We ran mBEEF on monoclinic GeO8SrTa2 [C2/m] (remark: doubtful) and found that its electron effective mass is 1.98 m_e. When tetragonal GeYZr [P4/nmm] is calculated with HISS+SOC, the density of states within about 0.2 eV of the Fermi level is 0.452 states/eV per atom. We ran r2SCAN+SOC on rhombohedral Al3Ca2Pd [R-3m] and found that its volume is 20.1 Å³/atom. When Ga2Al3P5 [I-4m2] (at 3 GPa) is calculated with GGA-PBEsol, the volume is 19.7 Å³/atom. We ran PBEsol on HSE06 bands with spin–orbit coupling on antifluorite Mg2Si (+3% biaxial strain in the (110) plane) and found that its electron mobility at 300 K (mean over directions) is 405.8 cm²/(V s), its electron mobility at 300 K (in the strained plane, on average) is 524.9 cm²/(V s), its electron mobility at 300 K (normal to the strained plane) is 167.5 cm²/(V s), its hole mobility at 300 K (mean over directions) is 275.2 cm²/(V s), its hole mobility at 300 K (in the strained plane, on average) is 121.0 cm²/(V s) and its hole mobility at 300 K (normal to the strained plane) is 583.6 cm²/(V s). When unstrained Mg2Si (Fm-3m) is measured, the electron mobility is 405 cm²/(V s) (300 K) and the hole mobility is 65 cm²/(V s) (300 K, Hall mobility). When monoclinic ordered Mg0.5Cd0.5Se0.75Te0.25 [Pm] is calculated with evGW@r2SCAN, the calculated band gap is 2.58 eV. When tetragonal Ba5Mg [P4/mmm] is calculated with HSE06, the calculated band gap is 0.00 eV. When cubic AgMg2Y [F-43m] is calculated with MS2, the density of states within about 0.2 eV of the Fermi level is 0.585 states/eV per atom and the mean Fermi velocity is 4.381 10⁵ m/s. When monoclinic Al3Ta2 [C2/m] is calculated with MS-PBEl, the formation energy is -0.22 eV/atom. Experimentally, Al3Ta2 (phase not stated) has a formation enthalpy of -94.6 kJ/mol (298 K, Knudsen effusion mass spectrometry). When trigonal ordered PbGe0.5Sn0.5 [P3m1] is calculated with r²SCAN, the volume is 35.2 Å³/atom. When tetragonal Ba2CoLi2O2Se2 [I4/mmm] is calculated with GGA-PBEsol, the calculated band gap is 0.00 eV. When Hf2WAu [P4/mmm] is calculated with HSE06, the formation energy is -0.23 eV/atom. We ran GGA-PBEsol on tetragonal TiVZn4 [P4/mmm] and found that its volume is 13.8 Å³/atom. When trigonal GaGeO3 [P-31m] (-1.2% uniaxial strain along [11-20]) is calculated with HSE06+BSE, the refractive index at 589 nm with excitons is 1.967. When tetragonal Ge2Ru [I4/mcm] is calculated with GGA-PBEsol, the bulk modulus is 172 GPa. When orthorhombic TeZn [Pmmn] is calculated with GGA-PBEsol (remark: without LO-TO splitting), the highest zone-center phonon is 205 cm-1. Measurements on TeZn (F-43m) find a highest zone-centre phonon of 176.8 cm⁻¹ (inelastic neutron scattering at room temperature).